Mg$_2$CaAs$_2$ in P-3m1; r2SCAN meta-GGA; volume: 23 Å³/atom [experiment: volume 23.26 Å³/atom (diffraction)]
SnCaSr in Pnma; r2SCAN+rVV10; volume: 35 Å³/atom [experiment: volume 35.12 Å³/atom (diffraction)]
La2MgO4 in Cmce, (100) surface, another cut; r2SCAN meta-GGA (remark: may be polar); surface energy: 2.4 J/m2
CdCu$_2$GeTe$_2$Se$_2$ in C2; HSE06 hybrid DFT; calculated band gap: 0.7 eV
wolframite-type magnesium molybdate, (110)-oriented surface; r2SCAN meta-GGA; surface energy: 0.7 J/m2
GaTcV in I4mm; r2SCAN meta-GGA; largest atomic moment: 1.04 μB; magnetisation: 0.00 T; size of the spin polarisation at Fermi level: 0.00 %; lead of parallel spins over the best other order: -30 meV per magnetic atom
InSc$_2$ in P6$_3$/mmc; r2SCAN meta-GGA; formation energy: -0.5 eV/atom
Fe$_2$Li$_2$Si$_3$O$_{10}$ in P1; r2SCAN+U; density: 2.92 g/cm³; energy above competing phases: 64 meV/atom
TiZr$_2$N in Immm; r2SCAN meta-GGA; formation energy: -1.0 eV/atom
Ca$_2$OI$_2$ in Ibam; derived from diffusion Monte Carlo on cohesion (with LDA's fixed nodes) and from the RPA on formation and cohesion (on r2SCAN's orbitals); shortfall of the RPA's cohesive energy: 0.21 eV per atom
Pt$_4$Mn in I4/m; r2SCAN meta-GGA; bulk modulus: 227 GPa
weberite-type Na$_2$Te$_2$O$_7$, (110)-oriented surface; r2SCAN meta-GGA; surface energy: 1.0 J/m2